DFT results

Formula & Space group & Case & Theory & Remark & Result & experiment \\
\hline
claudetite I (arsenic trioxide) & - & - & PBE+D3(BJ) & - & formation energy from the elements -1.1 eV per atom & formation enthalpy = -654.7 kJ/mol (298.15 K, critical compilation of thermochemical measurements) \\
IrGe & Pnma & (001) face, t$_{film}$ = 12.5 Å & rev-vdW-DF2 & - & specific surface energy 1.7 J m⁻² & - \\
RuAl (ruthenium aluminide) & - & (110)-cut slab, ~12 Å thick, outermost Al replaced by Mg & DFT (r2SCAN) & - & WF 4.0 eV & - \\
ScGa$_{2}$AlN$_{4}$ & P$\bar{4}$2m & substitutional Cd on the Al site, on 1 of 4 sublattice sites & PW91 & doubtful: it includes the strain energy of another functional's geometry & substitution energy E$_{sub}$ 5.3 eV & - \\